Calculations on Cs3Sb2Br9 [P-3m1] with HSE06, corrected for spin-orbit coupling yield a ΔH_f of -1.28 eV atom⁻¹.
Calculations on C15 Fe2Lu [#227] with PET-OMATPES (a learned potential that was trained on r²SCAN), at its own relaxed structure and not DFT's yield a ΔH_f of -0.08 eV atom⁻¹.
Calculations on orthorhombic GaGd4SbS9 [#41] with r²SCAN+D4 yield a ΔH_f of -1.81 eV atom⁻¹.
Calculations on Cs2Hg3S4 [Ibam] with MS2 yield a ΔH_f of -0.65 eV atom⁻¹.
Calculations on tetragonal Pb2RbBr5 [#140] with vdW-DF2 yield a ΔH_f of -1.25 eV atom⁻¹.
Calculations on aragonite CaCO3 [Pnma] with HSE06+D3 yield a ΔH_f of -2.41 eV atom⁻¹. Measurements on it find a formation enthalpy of -1207 kJ/mol, or -2.502 eV/atom (BaCO3 type, 298 K).
With HSE06, corrected for spin-orbit coupling, we obtain for orthorhombic VAg2I3O11 [#61] a ΔH_f of -0.60 eV atom⁻¹.
With DFT-r2SCAN, we obtain for rock-salt VO [Fm-3m] a ΔH_f of -2.25 eV atom⁻¹. Measurements on it find a formation enthalpy of -100 kcal/mol (298 K).
With DFT (LDA), we obtain for LaOs4Sb12 [Im-3] a ΔH_f of -0.21 eV atom⁻¹.
With DFT-HSE06, we obtain for SnF4 [I4/mmm] a ΔH_f of -2.48 eV atom⁻¹. As measured, it has a formation enthalpy of -1171 kJ/mol.
With DFT-r2SCAN, we obtain for B31 nickel monosilicide a ΔH_f of -0.47 eV atom⁻¹. As measured, it has a formation enthalpy of -20.6 kcal/mol (298 K).
With SCAN, we obtain for cubic trichromium silicide [#223] a ΔH_f of -0.14 eV atom⁻¹. As measured, it has a formation enthalpy of -138.1 kJ/mol, or -0.35776 eV/atom.
Calculations on rhombohedral K3B6O10Br [#160] with r²SCAN0 yield a ΔH_f of -2.59 eV atom⁻¹.
With vdW-DF3-opt2, we obtain for trigonal Cu2BaGeS4 [#152] a ΔH_f of -0.89 eV atom⁻¹.
Calculations on rock-salt caesium hydride with BEEF-vdW yield a ΔH_f of -0.22 eV atom⁻¹. In the lab, CsH (Fm-3m) shows a formation enthalpy of -11.92 kcal/mol, or -0.2585 eV/atom (298 K, reaction calorimetry with HCl).
Calculations on monoclinic germanium monophosphide with revPBE+D3 yield a ΔH_f of -0.01 eV atom⁻¹. Experimentally, it has a formation enthalpy of -25.12 kJ/mol, or -0.1302 eV/atom (298 K, dissociation pressure).
Calculations on cubic FeTi [#221] with vdW-DF3-opt2 yield a ΔH_f of -0.47 eV atom⁻¹. When it is measured, the formation enthalpy is -45 kJ/mol (at 298 K, by solution calorimetry).
Calculations on Heusler SnCuRh2 with DFT-PBEsol yield a ΔH_f of -0.35 eV atom⁻¹.
Calculations on orthorhombic terbium manganite with revPBE yield a ΔH_f of -2.50 eV atom⁻¹.
With DFT-r2SCAN, we obtain for TiRh3 [Pm-3m] a ΔH_f of -0.67 eV atom⁻¹.
Calculations on orthorhombic nickelous sulfate [#63] with B3LYP yield a ΔH_f of -1.43 eV atom⁻¹. In experiments on NiSO4 (Cmcm), the formation enthalpy is -213.6 kcal/mol (298 K, dissociation pressure).
Calculations on hexagonal CuDyGe [#186] with revPBE yield a ΔH_f of -0.67 eV atom⁻¹.
With HSEsol, we obtain for gadolinium orthoaluminate perovskite a ΔH_f of -3.53 eV atom⁻¹. Experiment gives GdAlO3 (Pnma) a formation enthalpy of -1785 kJ/mol (perovskite, 298 K).
Calculations on paramelaconite (Cu4O3) with revPBE+D3 yield a ΔH_f of -0.28 eV atom⁻¹.
With PBE+D3, we obtain for orthorhombic VMg2BiO6 [#62] a ΔH_f of -2.32 eV atom⁻¹.
Calculations on hexagonal cupric selenide with OFR2 yield a ΔH_f of -0.14 eV atom⁻¹. Experimentally, CuSe (P63/mmc) has a formation enthalpy of -39.5 kJ/mol (α, 298.15 K, direct synthesis calorimetry).
Calculations on cubic dithallium dicadmium sulfate with rVV10 yield a ΔH_f of -1.39 eV atom⁻¹.
With B3LYP, we obtain for monoclinic indium tribromide [#12] (remark: it relaxed far from the starting structure) a ΔH_f of -0.95 eV atom⁻¹. When it is measured, the formation enthalpy is -97.2 kcal/mol, or -1.05 eV/atom (298 K).
Calculations on Re2P [Pnma] with vdW-DF2 yield a ΔH_f of -0.04 eV atom⁻¹.
With rev-vdW-DF2, we obtain for titanium nickelide austenite a ΔH_f of -0.37 eV atom⁻¹. Measurements on TiNi (Pm-3m) find a formation enthalpy of -67 kJ/mol, or -0.347 eV/atom (B2).
Calculations on NaAl11O17 [P63/mmc] with B3LYP yield a ΔH_f of -3.32 eV atom⁻¹.
Calculations on cubic Laves phase yttrium dialuminide with SCAN yield a ΔH_f of -0.57 eV atom⁻¹. In the lab, it shows a formation enthalpy of -160.4 kJ/mol, or -0.5542 eV/atom (Calvet calorimetry).